GGA-PBEsol gives Sn2SiGeO8 in Cmmm, orthorhombic a bulk modulus K of 226 GPa.
GGA-PBE predicts that GaAl2P2Sb in P3m1, trigonal has a bulk modulus K of 64 GPa.
rev-vdW-DF2 predicts that MoTiN2 in P4/mmm, tetragonal has a bulk modulus K of 310 GPa.
GGA-PBE predicts that copper in Fm-3m, cubic has a bulk modulus K of 138 GPa. When it is measured, the bulk modulus is 137.3 GPa (fcc, 300 K, resonant ultrasound spectroscopy).